{"formula": "Sc2Si", "sg": "Pnma", "xc": "r²SCAN+rVV10", "heat of formation [eV/atom]": -0.68}
{"formula": "cubic BaNbS₃", "sg": "Pm3̄m", "xc": "a learned potential, harmonic, on a structure that the potential relaxed and DFT didn't", "lowest zone-center optical phonon frequency (MLIP, imaginary shown as negative) [cm^-1]": 68, "maximum phonon frequency at Γ from a machine-learned interatomic potential (no NAC) [cm^-1]": 382, "minimum phonon frequency over cell-doubling q-points with a machine-learned interatomic potential (negative values denote imaginary frequencies) [cm^-1]": -74, "wavenumber of the largest imaginary mode from a machine-learned force field (written as negative, 0 if absent) [cm^-1]": -74, "highest phonon wavenumber calculated with a machine-learning force field [cm^-1]": 481}
{"formula": "orthorhombic Cd₂ZnTe₂S (100) surface", "sg": "Cmc2₁", "xc": "r²SCAN+rVV10", "ionization potential [eV]": 5.79}
{"formula": "orthorhombic AsPO₅", "sg": "P2₁2₁2₁", "xc": "HSE06 hybrid DFT", "theoretical energy gap [eV]": 4.50}
{"formula": "ScHfTi2Sb2", "sg": "I4mm", "xc": "GGA-PBEsol", "heat of formation [eV/atom]": -0.66}
{"formula": "orthorhombic La₂ZnO₄", "sg": "Pnma", "xc": "r²SCANh", "heat of formation [eV/atom]": -3.09}
{"formula": "CuZn2(AsO4)2", "sg": "P-1", "xc": "r²SCAN+U", "incompressibility [GPa]": 86}
{"formula": "CdGaON", "sg": "Pca21", "xc": "r²SCAN+rVV10", "mean atomic volume [A^3/atom]": 13.3}
{"formula": "hexagonal SrCuP", "sg": "P6₃/mmc", "xc": "r2SCAN meta-GGA", "incompressibility [GPa]": 72}
{"formula": "monoclinic gallium antimonate (GaSbO₄)", "sg": "P2₁/c", "xc": "r2SCAN meta-GGA", "elastic shear modulus [GPa]": 108, "Young's modulus of elasticity [GPa]": 276}
{"formula": "orthorhombic AlTi₂O₅ (100) surface", "sg": "Cmcm", "xc": "r2SCAN meta-GGA", "surface energy [J m⁻²]": 1.10}
{"formula": "orthorhombic Hf₃PdC", "sg": "Cmcm", "xc": "HSE06 hybrid DFT", "theoretical energy gap [eV]": 0.00}
{"formula": "orthorhombic CdSnAsP", "sg": "I2₁2₁2₁", "xc": "Boltzmann equation in r²SCAN", "proportion of κL due to wave-like phonon tunnelling at 300 K (Boltzmann equation, r2SCAN) [%]": 0.51, "lattice thermal conductivity anisotropy ratio κ_max/κ_min at 300 K (BTE, r2SCAN)": 1.05, "smallest principal value of the lattice thermal conductivity tensor at 300 K from the Boltzmann transport equation with r²SCAN [W/m·K]": 11.09, "mean relative phonon linewidth at 300 K (BTE, r2SCAN) [%]": 1.05, "r²SCAN-calculated mean κph at 300 K [W/m·K]": 11.3}
{"formula": "hexagonal Sc₃Si₅ (202̄1) surface", "sg": "P6̄2m", "xc": "r2SCAN meta-GGA", "surface energy [J m⁻²]": 1.17}
{"formula": "orthorhombic La₄O₄SeS₂ (100) surface", "sg": "Amm2", "xc": "r2SCAN meta-GGA", "surface energy [J m⁻²]": 0.83}
{"formula": "Mg6Al7", "sg": "R-3m", "xc": "r2SCAN meta-GGA", "r2SCAN superconducting coherence length in the clean limit [nm]": 2167, "r2SCAN London penetration depth λL in the clean limit [nm]": 36, "r2SCAN product λ⟨ω²⟩ of EPC constant and mean square phonon frequency [meV²]": 267, "α²F-weighted log-average phonon energy from r2SCAN [meV]": 21.1}
{"formula": "tetragonal CeNiTeO₆ (110) surface", "sg": "P4₂nm", "xc": "r²SCAN+U", "surface energy [J m⁻²]": 1.01}
{"formula": "orthorhombic zinc orthovanadate (Zn₃V₂O₈)", "sg": "Cmce", "xc": "r²SCAN0", "theoretical min. direct gap [eV]": 5.66, "mass density [g/cc]": 4.99, "formation energy ΔEcp relative to the most competing phases [meV atom⁻¹]": 2, "measured": "band gap = 2.96 eV (powder, UV-vis absorption edge with integrating sphere), density = 5000 kg/m³"}
{"formula": "Ba2NiUO6", "sg": "Fm-3m", "case": "gap: HSE06, wavelength: 218, thickness: 500", "xc": "r²SCAN+U with independent particles and HSE06's gap", "variation of the optical absorption onset with polarisation [eV]": 0.00, "optical absorption coefficient α at 218 nm [per μm]": 48.06, "photovoltaic efficiency limit for an absorber thickness of 500 nm [%]": 0.0, "ion-clamped dielectric constant within the independent-particle approximation (IPA)": 4.37, "V-number": 28.6}
{"formula": "hexagonal Ru₂B₃", "sg": "P6₃/mmc", "xc": "r2SCAN meta-GGA", "ρ(300 K) [μΩ cm]": 5.2}
{"formula": "tetragonal PZT 25/75 (Pb₄ZrTi₃O₁₂)", "sg": "I4mm", "xc": "a calculation of effective masses (r²SCAN on HSE06's structure, without spin-orbit coupling)", "interband spacing to the next-higher band at the electron band edge [eV]": 0.42, "minimum energy spacing between the highest and second-highest valence bands near the band edge [eV]": 0.00, "smallest principal effective mass of holes [m₀]": 0.50, "mh* along the heaviest direction [m₀]": 1.16, "energy separation between the VBM and the opposite-spin valence band edge [eV]": 0.00, "VB1–VB2 splitting at the VBM [eV]": 0.00}
{"formula": "BiSb2Se4", "sg": "Cmcm", "case": "(001) surface", "xc": "r²SCAN+rVV10", "surface energy [J m⁻²]": 0.27}
{"formula": "half-Heusler ScNiSb", "xc": "r2SCAN meta-GGA", "mean atomic volume [A^3/atom]": 18.7}
{"formula": "YRh3", "sg": "P63/mmc", "case": "(0001) surface", "xc": "r2SCAN meta-GGA", "work function Φ [eV]": 2.90}
{"formula": "monoclinic Ti₂V₂C₃ (001) surface", "sg": "C2/m", "xc": "r2SCAN meta-GGA", "work function Φ [eV]": 3.65}
{"formula": "Tc2N", "sg": "P63/mmc", "xc": "r²SCAN+rVV10", "mean atomic volume [A^3/atom]": 11.1}
{"formula": "orthorhombic TaNbB₂", "sg": "Amm2", "xc": "r2SCAN meta-GGA", "electrical resistivity of a square nanowire 8 nm wide at 300 K (r2SCAN) [μΩ cm]": 23.5}
{"formula": "tetragonal CaNb₂Tc₃", "sg": "P4/mmm", "xc": "r2SCAN meta-GGA", "mass density [g/cc]": 8.19, "formation energy ΔEcp relative to the most competing phases [meV atom⁻¹]": 288, "cohesion energy [eV/atom]": 5.62, "density of states at the Fermi energy [per eV per atom]": 0.96}
{"formula": "Li2TaN2F", "sg": "P-3m1", "case": "(0001) surface", "xc": "r²SCAN+rVV10", "surface energy [J m⁻²]": 0.99}
{"formula": "LaLuO3", "sg": "Pnma", "xc": "Boltzmann equation in r²SCAN", "proportion of κL due to wave-like phonon tunnelling at 300 K (Boltzmann equation, r2SCAN) [%]": 16.13, "maximum-to-minimum directional phonon thermal conductivity ratio at 300 K from the r²SCAN functional": 1.05, "minimum over directions of the r2SCAN lattice thermal conductivity (LTC) at 300 K [W/m·K]": 2.79, "average frequency-normalised phonon broadening at 300 K at the r2SCAN level [%]": 4.1, "directionally averaged lattice thermal conductivity κL at 300 K from the r2SCAN phonon BTE [W/m·K]": 2.86}
{"formula": "YAl", "sg": "Pm-3m", "xc": "r2SCAN meta-GGA", "magnetic moment per atom [μ_B/atom]": 0.00}
{"formula": "Mn4FeGe", "sg": "C2/m", "xc": "r2SCAN meta-GGA", "theoretical energy gap [eV]": 0.00}